MACE-MPA-0 (machine-learned potential) run on rutile-type CaBr2 in P42/mnm, P = 1 GPa finished: volume = 33.3 Å³/atom; vs experiment: CaBr2 (Pnnm) at ambient pressure: volume = 32.74 Å³/atom (diffraction)
PET-OMat-S+D3(BJ) (machine-learned potential) run on Li2ZrWO6 in R3 finished: shear modulus (Hill average) = 77.39 GPa, Young's modulus (Hill average) = 191.8 GPa, elastic constant C11 = 215.8 GPa, elastic constant C12 = 52.55 GPa, elastic constant C13 = 84.62 GPa, elastic constant C33 = 234.5 GPa
PBEsol run on aphthitalite (K3NaS2O8), P = 10 GPa finished: static dielectric constant = 5.4
PBEsol run on NbWO5 in Pmc21 finished: density = 4.845 g/cm³, mean distance to the nearest neighbour = 1.833 Å, lattice constant a = 3.604 Å, lattice constant b = 11.95 Å, lattice constant c = 5.680 Å, mean distance from the Nb site to its 4 nearest neighbours = 1.901 Å